Simulation summary

1. β-silicon nitride (P63/m, hexagonal): HSE theoretical band gap 5.74 eV [observed: Si3N4 (amorphous): band gap 5.0 eV (298 K)]
2. beta-SrSi2 (I41/amd), (110) surface, 10.9 Å film: r2SCAN+D4 theoretical band gap 0.00 eV [observed: bulk SrSi2 (SrSi2 type, P4332): band gap 0.04 eV (thermal gap from carrier density at 180-300 K, Hall carrier density)]
3. Ga3PAsSb (Imm2): WC theoretical band gap 0.28 eV
4. B1 indium nitride, (001) face, 14.0 Å thick film: GGA-PBE theoretical band gap 0.00 eV [observed: bulk InN (P63mc): band gap 0.7 eV (approximate)]
5. In2PAs (P3m1, trigonal), (11-20) face, 10.7 Å thick film: GGA-PBE theoretical band gap 0.96 eV
6. monoclinic Ga2S3 (Cc): PBE+D3(BJ) theoretical band gap 1.68 eV [observed: optical gap 3.44 eV (α, monoclinic)]
7. GaInAsBi (P3m1, trigonal): PBE+D3(BJ) theoretical band gap 0.00 eV
8. ZrSb, thin film exposing the (001) face, ~8 Å thick, outermost Sb replaced by Ga: GGA-PBEsol theoretical band gap 0.00 eV
9. Sc4YN5 (I4/m, tetragonal), (110) face, 15.3 Å thick film: GGA-PBE theoretical band gap 0.29 eV
10. Pb4S3Se (R-3m, rhombohedral), (11-20) face, 8.4 Å thick film: GGA-PBEsol theoretical band gap 1.19 eV
11. aluminum arsenide (AlAs), thin film exposing the (110) face, ~10 Å thick, outermost As replaced by Sb: HSE06+D3(BJ) theoretical band gap 0.89 eV
12. Al2B4N3P3 (Cm, monoclinic): PBE+D4 theoretical band gap 0.00 eV
13. SnGe2 (P3m1, trigonal), (11-20) face, H-passivated thin film, t = 4.3 Å: GGA-PBEsol theoretical band gap 1.61 eV
14. PtSnS2Se2 (Pm, monoclinic), freestanding sheet, thickness of 2 layers: HSE06@PBE theoretical band gap 1.52 eV
15. rutile MgF2 (P42/mnm): GW (G0W0 from PBEsol) theoretical band gap 11.43 eV [observed: band gap 12.0 eV]
16. VTiGeSi3 (C2, monoclinic), (100) face, 6.2 Å thick film: GGA-PBE theoretical band gap 0.00 eV
17. Ru2GeSi (P21, monoclinic): HSE (remark: doubtful: the step to a band edge, which was taken from another method's bands, may not hold here) theoretical band gap 0.57 eV [observed: RuSi0.5Ge0.5 (alloy, P213): band gap 0.2 eV (electrical transport)]
18. BiSbTe2Se (R3m), sheet, 2 layers: HSE06@PBE theoretical band gap 0.70 eV
19. In2SeS (R3m, rhombohedral): HSE06@PBE theoretical band gap 0.94 eV
20. SrSbBr (Fdd2, orthorhombic), (100) face, 4.9 Å thick film: PBE0@PBE (remark: doubtful: the cells may differ in a second way, such as a distortion that only some of them made, so their differences needn't come from the stated change) theoretical band gap 1.50 eV
21. rock-salt NaCl (Fm-3m), (001) surface, 11.2 Å film: HSE06@PBE theoretical band gap 6.37 eV [observed: bulk NaCl (rock-salt, Fm-3m): band gap 8.5 eV (approximate)]
22. ErCu2Y (Fm-3m, cubic): r²SCAN theoretical band gap 0.00 eV
23. CuPt-ordered In2AsSb (R3m, rhombohedral), (11-20) face, 9.1 Å thick film: revPBE theoretical band gap 0.72 eV [observed: InAs0.50Sb0.50 (alloy, zinc blende, F-43m): band gap 0.11 eV (film, 5 K, magneto-infrared transmission)]
24. SiGeO4 (Cmmm, orthorhombic): GGA-PBE theoretical band gap 2.70 eV
25. CdHfO3 (C2/m), (001) surface, 14.1 Å film: DFT-LDA theoretical band gap 2.46 eV
26. Ga2Al3Sb5 (Cm), (010) surface, 8.8 Å film: PBE+D3(BJ) theoretical band gap 0.77 eV
27. Ga3InAs4 (Cm, monoclinic): r2SCAN+D3(BJ) (remark: doubtful: so small a gap may close between the k-points) theoretical band gap 0.07 eV [observed: In0.25Ga0.75As (alloy, F-43m): band gap 1.18 eV (film, strained on GaAs, optical measurement)]
28. Ca3GeS (Imma, orthorhombic): HSE theoretical band gap 1.09 eV
29. γ-iron, (001) face, 5.2 Å thick film: GGA-PBE (remark: not the ground state) theoretical band gap 0.00 eV [observed: bulk Fe (gamma, Fm-3m): band gap 0 eV (metallic, no gap)]
30. LiAu3 (Pm-3m), (111) surface, 4.6 Å film: GGA-PBEsol theoretical band gap 0.00 eV
31. ilmenite-type magnesium titanate, (0001) face, 18.5 Å thick film: HSEsol theoretical band gap 5.25 eV [observed: bulk MgTiO3 (geikielite, R-3): band gap 3.7 eV]
32. In3PSb2 (P3m1, trigonal): GGA-PBE theoretical band gap 0.00 eV